Calculated properties

Within PET-OMat-S (machine-learned potential), Al11Ti3W2 (P4mm) (under uniaxial strain of -2.4% in the [110] direction) is found to have a strain energy of 6.964 meV atom⁻¹ and a σ (uniaxial, tension positive) of -6.250 GPa.
PdAs2 (Pa-3) was studied in PBE, where its Hill-averaged Poisson ratio equals 0.301, its polycrystalline longitudinal elastic wave velocity v_l equals 4.854 km/s, its aggregate shear-wave velocity V_S equals 2.589 km/s and its θ_D from elastic constants equals 324.6 K.
Within PBE+D3, InAlCO (P3m1) (remark: doubtful: the average over energy may be far from the value at the Fermi level itself, and can even change the other way) is found to have a DOS near E_F (about ±0.2 eV) of 0.136 states/eV per atom.
ZrNb2H4 (I41/a) was studied in MS2, where its DOS near E_F (about ±0.4 eV) equals 0.419 states/eV per atom.
Within PET-OMat-S (machine-learned potential), AgAuCo2In8 (P422) is found to have an isotropic shear modulus μ (Hill approximation) of 15.45 GPa, a Hill-averaged Young's modulus of 42.93 GPa, an elastic tensor component C11 of 92.19 GPa, an elastic tensor component C12 of 67.17 GPa, an elastic tensor component C13 of 47.37 GPa and an elastic tensor component C33 of 80.96 GPa.
Within r2SCAN, CdSeSnTe (Ima2) is found to have a hole effective mass m_h* harmonically averaged over directions of 0.258 m0.
Within PBE, FeZnSSe (Cm) (+1.6% biaxial strain in the (001) plane) is found to have a largest atomic spin magnetic moment of 3.151 μB, a strain energy of 3.587 meV atom⁻¹ and a ⟨σ_∥⟩ (tension positive) of 1.812 GPa.
Within LAK, ordered Al0.25Ga0.75N (P-43m) (fixed Sc3AlN4 cell) is found to have an electron effective mass m* of 0.14 m0.
AuPd (R-3m) ((0001) biaxial strain, ε = +0.5%) was studied in vdW-DF-cx, where its cell volume per atom equals 16.1 Å3/atom.
Al2Ru (I4/mmm) was studied in SCAN, where its cell volume per atom equals 13.7 Å3/atom.
Within PBEsol, O4SnV (Cmmm) (at p = 3 GPa) is found to have a DOS near E_F (about ±0.2 eV) of 0.347 states/eV per atom, a spin polarisation in the vicinity of the Fermi level of 100 % and a largest atomic spin magnetic moment of 0.984 μB.
Within RPBE, SnO2 (Pna21) is found to have a calculated band gap of 2.25 eV. In the lab, SnO2 (phase not stated) shows a band gap of 3.5 eV (before swift heavy ion irradiation).
Within r2SCAN, L12 ScGa3 (Pm-3m) is found to have a cell volume per atom of 17.0 Å3/atom. As measured, it has a volume of 17.17 Å³/atom (diffraction).
Within HSE06@PBE, AgAlAs2P2 (C2) (at p = 1.5 GPa) is found to have a calculated minimum direct band gap of 1.880 eV.
Pb6S5Se (P-3m1) ((0001) biaxial strain, ε = +2.4%) was studied in PBE, where its calculated minimum direct band gap equals 0.505 eV.
Within PBE+U, GdZrF7 (P21) is found to have a cell volume per atom of 16.6 Å3/atom.
Within r2SCAN+D3(BJ), ordered MoS0.25Se1.75 (Pm) (under uniaxial strain of -1% in the [100] direction) is found to have a calculated minimum direct band gap of 1.305 eV.
B1 lanthanum monosulphide was studied in WC, where its DOS near E_F (about ±0.2 eV) equals 0.554 states/eV per atom, its mean Fermi speed equals 7.135 10⁵ m/s, its isotropic shear modulus μ (Hill approximation) equals 42.74 GPa, its Hill-averaged Young's modulus equals 110.8 GPa, its elastic tensor component C11 equals 221.0 GPa and its elastic tensor component C12 equals 25.36 GPa.
Within LDA, HgPbS2 (R3m) (at p = 6 GPa) (remark: doubtful: the gap is so narrow that the bands may be crossed or inverted) is found to have a calculated minimum direct band gap of 0.863 eV.
As2Cu3K3 (R-3m) ((0001) biaxial strain, ε = +3%) was studied in HSEsol, where its calculated minimum direct band gap equals 2.023 eV.
Within PBE, CGeSi2 (P3m1) ((11-20) biaxial strain, ε = +0.8%) is found to have a cell volume per atom of 15.6 Å3/atom.
Within PBEsol, a 2D form of BrClN2Zr2 is found to have a lowest ω_opt(Γ) (< 0 if imaginary) of 94.71 cm-1.
Within LAK, Ru (Fm-3m) is found to have a DOS near E_F (about ±0.2 eV) of 1.107 states/eV per atom, a mean Fermi speed of 6.743 10⁵ m/s, an isotropic shear modulus μ (Hill approximation) of 173.1 GPa, a Hill-averaged Young's modulus of 430.8 GPa, an elastic tensor component C11 of 431.3 GPa and an elastic tensor component C12 of 205.0 GPa. Experiment gives Ru (P63/mmc) a Young's modulus of 414 GPa (annealed). Experiment gives Ru (hcp, P63/mmc) a shear modulus of 171 GPa (298 K, approximate).
GaScN2 (P-4m2) was studied in PET-OMAD-S (machine-learned potential), where its cell volume per atom equals 12.8 Å3/atom.